Simulation summary

TiMn2Mg (P4/mmm) | MACE-MPA-0 (machine-learned potential) | c44 67.70 GPa | Hill-averaged Poisson ratio 0.284 | isotropic aggregate VP 5.345 km s⁻¹ | polycrystalline transverse sound velocity 2.935 km s⁻¹ | Debye temperature from elastic constants 395.3 K
L11 PtCu (R-3m) | EAM (force field) | c44 44.91 GPa | Hill-averaged Poisson ratio 0.379 | isotropic aggregate VP 3.912 km s⁻¹ | polycrystalline transverse sound velocity 1.724 km s⁻¹ | Debye temperature from elastic constants 247.6 K; vs lab value: Debye temperature = 314 K (from the low-temperature heat capacity, on a sample with 50.44 at.% Pt)
CrN3Ti2 (#139) | MACE-MPA-0 (machine-learned potential) | c44 85.21 GPa | Hill-averaged Poisson ratio 0.283 | isotropic aggregate VP 8.460 km s⁻¹ | polycrystalline transverse sound velocity 4.653 km s⁻¹ | Debye temperature from elastic constants 737.7 K
AgGa3Zr2 (#166) | PET-OMat-S (machine-learned potential) | c44 62.12 GPa | Hill-averaged Poisson ratio 0.247 | isotropic aggregate VP 5.034 km s⁻¹ | polycrystalline transverse sound velocity 2.916 km s⁻¹ | Debye temperature from elastic constants 368.7 K
Ta4ZnGaC2 (P-6m2) | PET-OMAD-S (machine-learned potential) | c44 117.1 GPa | Hill-averaged Poisson ratio 0.268 | isotropic aggregate VP 4.894 km s⁻¹ | polycrystalline transverse sound velocity 2.755 km s⁻¹ | Debye temperature from elastic constants 378.9 K
HgMnSeTe (#115) | PET-OMat-S (machine-learned potential) (remark: not the ground state) | c44 17.62 GPa | Hill-averaged Poisson ratio 0.360 | isotropic aggregate VP 3.017 km s⁻¹ | polycrystalline transverse sound velocity 1.410 km s⁻¹ | Debye temperature from elastic constants 150.7 K
Co3Sc2Zr (#123) | MACE-MPA-0 (machine-learned potential) | c44 46.28 GPa | Hill-averaged Poisson ratio 0.300 | isotropic aggregate VP 5.536 km s⁻¹ | polycrystalline transverse sound velocity 2.957 km s⁻¹ | Debye temperature from elastic constants 393.1 K
Sn3Zr2SSe9 (P3m1) | PET-OMat-S+D3(BJ) (machine-learned potential) | c44 11.28 GPa | Hill-averaged Poisson ratio 0.257
GeMn2V (#123) | SevenNet-0 (machine-learned potential) (remark: doubtful: it relaxed to a cell whose proportions differ from the given one's by over 8%) | c44 57.04 GPa | Hill-averaged Poisson ratio 0.408
Al4CoCu2Pt (#99) | DFT (PBEsol) | c44 94.15 GPa | Hill-averaged Poisson ratio 0.349 | isotropic aggregate VP 5.354 km s⁻¹ | polycrystalline transverse sound velocity 2.579 km s⁻¹ | Debye temperature from elastic constants 368.5 K
Al4As6BIn (#156) | r2SCAN meta-GGA | c44 38.25 GPa | Hill-averaged Poisson ratio 0.269 | empirical Vickers hardness estimate 6.252 GPa | isotropic aggregate VP 5.561 km s⁻¹ | polycrystalline transverse sound velocity 3.126 km s⁻¹ | Debye temperature from elastic constants 367.9 K
BeHg3S2Te2 (#160) | MACE-MPA-0 (machine-learned potential) | c44 11.20 GPa | Hill-averaged Poisson ratio 0.359 | isotropic aggregate VP 3.080 km s⁻¹ | polycrystalline transverse sound velocity 1.445 km s⁻¹ | Debye temperature from elastic constants 159.1 K
MoNiTi3V3 (#148) | MACE-MPA-0 (machine-learned potential) | c44 30.00 GPa | Hill-averaged Poisson ratio 0.377 | isotropic aggregate VP 4.993 km s⁻¹ | polycrystalline transverse sound velocity 2.219 km s⁻¹ | Debye temperature from elastic constants 306.5 K
Mo2NbO6Ti (#146) | PET-OMat-S (machine-learned potential) (remark: doubtful: it relaxed to a cell whose proportions differ from the given one's by over 8%) | c44 108.9 GPa | Hill-averaged Poisson ratio 0.413 | isotropic aggregate VP 6.296 km s⁻¹ | polycrystalline transverse sound velocity 2.425 km s⁻¹ | Debye temperature from elastic constants 359.8 K
Ir2Sc3Zn (#123) | PET-OMat-S (machine-learned potential) | c44 78.25 GPa | Hill-averaged Poisson ratio 0.310 | isotropic aggregate VP 4.554 km s⁻¹ | polycrystalline transverse sound velocity 2.391 km s⁻¹ | Debye temperature from elastic constants 307.3 K
Cu2Ni7 (#189) | r2SCAN meta-GGA (remark: doubtful) | c44 44.96 GPa | Hill-averaged Poisson ratio 0.339 | isotropic aggregate VP 5.628 km s⁻¹ | polycrystalline transverse sound velocity 2.777 km s⁻¹ | Debye temperature from elastic constants 419.4 K
AuGaNb (#187), at the lattice parameters of ZrAuGa | PET-MAD-S 1.6 (machine-learned potential) | c44 66.09 GPa | Hill-averaged Poisson ratio 0.309 | isotropic aggregate VP 3.964 km s⁻¹ | polycrystalline transverse sound velocity 2.083 km s⁻¹ | Debye temperature from elastic constants 261.8 K
CoLi5O2Se (#123) | DFT (PBEsol) | c44 17.78 GPa | maximum local spin moment 1.761 Bohr magnetons | Hill-averaged Poisson ratio 0.288 | isotropic aggregate VP 5.509 km s⁻¹ | polycrystalline transverse sound velocity 3.004 km s⁻¹ | Debye temperature from elastic constants 424.4 K
FeIr2Nb (#123) | MACE-MPA-0 (machine-learned potential) | c44 150.5 GPa | Hill-averaged Poisson ratio 0.282 | isotropic aggregate VP 5.525 km s⁻¹ | polycrystalline transverse sound velocity 3.046 km s⁻¹ | Debye temperature from elastic constants 414.7 K
Mo3Ti4 (#166) | SevenNet-0 (machine-learned potential) | c44 24.06 GPa | Hill-averaged Poisson ratio 0.425 | isotropic aggregate VP 5.466 km s⁻¹ | polycrystalline transverse sound velocity 1.968 km s⁻¹ | Debye temperature from elastic constants 263.4 K
Cd2Zn5S4Se3 (R3m) | PET-MAD-S 1.6 (machine-learned potential) | c44 21.21 GPa | Hill-averaged Poisson ratio 0.323 | isotropic aggregate VP 4.469 km s⁻¹ | polycrystalline transverse sound velocity 2.287 km s⁻¹ | Debye temperature from elastic constants 270.3 K
V4Ru3Co (P4/mmm) | SevenNet-0 (machine-learned potential) | c44 42.73 GPa | Hill-averaged Poisson ratio 0.413 | isotropic aggregate VP 5.454 km s⁻¹ | polycrystalline transverse sound velocity 2.099 km s⁻¹ | Debye temperature from elastic constants 299.6 K
VPd3 (P63/mmc) | MACE-MPA-0 (machine-learned potential) | c44 32.20 GPa | Hill-averaged Poisson ratio 0.346 | isotropic aggregate VP 4.722 km s⁻¹ | polycrystalline transverse sound velocity 2.293 km s⁻¹ | Debye temperature from elastic constants 312.1 K; vs lab value: VPd3 (I4/mmm): longitudinal speed of sound = 5.137 km/s (polycrystal, ultrasonic), transverse speed of sound = 2.664 km/s (polycrystal, ultrasonic)
IrSn4 (#152) | PET-OMat-S (machine-learned potential) | c44 41.19 GPa | Hill-averaged Poisson ratio 0.308 | isotropic aggregate VP 3.513 km s⁻¹ | polycrystalline transverse sound velocity 1.850 km s⁻¹ | Debye temperature from elastic constants 213.5 K; vs lab value: Debye temperature = 255 K (single crystal, calorimetric, low-temperature specific heat)